monoclinic AgCu₂F₆ in C2/m was studied in r²SCAN, where its C46 equals 7.0 GPa.
trigonal Y₂Rh₃In in P3̄m1 was studied in r²SCAN (remark: metallic, and in good metals electrons carry most of the heat), where its bulk/shear modulus ratio equals 2.82, its P-wave velocity VP equals 4.64 km s⁻¹, its shear wave velocity equals 2.28 km s⁻¹, its mean sound velocity vm equals 2.56 km s⁻¹, its Debye temperature (ΘD) equals 287 K and its minimum phonon thermal conductivity equals 0.73 W/m-K.
tetragonal CaHgCdF₆ in P4₂nm was studied in r²SCAN, where its electron effective mass equals 0.58 m0.
orthorhombic Ti₃Mn₂Si₃ in Cmcm was studied in r²SCAN, where its magnetic moment equals 0.00 Bohr magnetons per atom.
Within r²SCAN shifted to the HSE06 gap, triclinic Ca₄Ti₄GeSi₃O₂₀ in P1 is found to have a long-wavelength index of refraction of 1.95, an ε∞ of 3.81, a n(589 nm) of 2.00, a birefringence in the long-wavelength limit of 0.154, a Δn(589 nm) of 0.179 and an Abbe number of 27.
orthorhombic SmPtSn in Pnma was studied in r²SCAN, where its imaginary dielectric function ε2 (interband only) at 0.5 eV equals 39, its imaginary dielectric function ε2 (interband only) at 0.75 eV equals 26, its imaginary dielectric function ε2 (interband only) at 1 eV equals 23, its imaginary dielectric function ε2 (interband only) at 1.25 eV equals 23, its imaginary dielectric function ε2 (interband only) at 1.5 eV equals 17 and its imaginary dielectric function ε2 (interband only) at 2 eV equals 12.
monoclinic Zr₂Nb₄Al₃C₃ in C2/c was studied in r²SCAN, where its g(EF) equals 0.37 per eV per atom.
Within r²SCAN, orthorhombic Sr₂Au₃Sn in Imm2 is found to have a nearest-neighbour Au–Sn distance of 2.64 Å, a first-neighbor distance r(Au–Au) of 2.71 Å and a nearest-neighbour Sr–Au distance of 3.33 Å.
Within r²SCAN, Sr2Au5Ga4 in Fmmm is found to have an avg. Bader charge (Sr) of 1.47 e, an avg. Bader charge (Au) of -0.88 e and an avg. Bader charge (Ga) of 0.36 e.
Within r²SCAN, orthorhombic Mg₆In₅Bi in Cmmm is found to have an intensity reflection coefficient at 450 nm of 81 %, an intensity reflection coefficient at 550 nm of 79 %, an intensity reflection coefficient at 633 nm of 77 % and an intensity reflection coefficient at 650 nm of 77 %.
trigonal Ba₉Sb₃N₂ in P3̄m1 was studied in r²SCAN+rVV10, where its heat of formation equals -0.99 eV per atom.
Within r²SCAN+rVV10, Ge3As2Te6 in R3m is found to have a product of resistivity and electron mean free path along the least favourable axis of 319 ×10⁻¹⁶ Ω m².
Within r²SCAN+rVV10, rhombohedral Bi₂S₃ (bismuth trisulfide) in R3̄m is found to have a bulk/shear modulus ratio of 1.65, a P-wave velocity VP of 3.13 km s⁻¹, a shear wave velocity of 1.81 km s⁻¹, a mean sound velocity vm of 2.01 km s⁻¹, a Debye temperature (ΘD) of 202 K and a minimum phonon thermal conductivity of 0.43 W/m-K. Experiment gives Bi2S3 (Pnma) a longitudinal speed of sound of 2.864 km/s, a transverse speed of sound of 1.6 km/s and a mean speed of sound of 1.781 km/s.
Within r²SCAN, hexagonal SrCuAu in P6̄m2 is found to have a real part of the dielectric function at 633 nm of -4.5 and an absorptive part ε2 of the complex permittivity for 633 nm light of 12.
monoclinic CaVSi₂O₆ in C2/c was studied in HSE, where its calculated Eg^dir equals 3.37 eV.
Ba2EuO4 in I4/mmm was studied in r²SCAN, where its unscreened plasma energy of the conduction electrons equals 1.87 eV, its lowest bare plasma energy over all polarisations equals 0.02 eV, its lowest bulk plasmon energy equals 0.97 eV, its transparency window width above the plasmon energy equals 0.00 eV, its absorptance averaged over the solar spectrum in the opaque limit equals 75 % and its daylight transmission at 10 nm thickness equals 48 %.